1. Zn2CdS2Se (Cmc21): HSE06 computed energy gap 2.60 eV
2. Sn2Sb2Te4Se (Cm): PBEsol+D3(BJ) computed energy gap 0.00 eV
3. Au1 C1 Mo2 (R-3m): r²SCAN computed energy gap 0.00 eV
4. Nb3 Ta4 (P6/mmm): AM05 computed energy gap 0.00 eV
5. H4 Hf1 Zr1 (P4/mmm): HSE06 computed energy gap 0.00 eV
6. Ba1 N2 Zr1 (I-42d): HSE06 computed energy gap 3.16 eV [measured: Ba1 N2 Zr1 (P4/nmm): band gap = 1.97 eV (polycrystal, optical absorption edge)]
7. As1 Ba1 O6 Rh1 (P312): HSE06 computed energy gap 1.58 eV
8. H1 I1 O1 Sr1 (P63mc): LDA computed energy gap 3.24 eV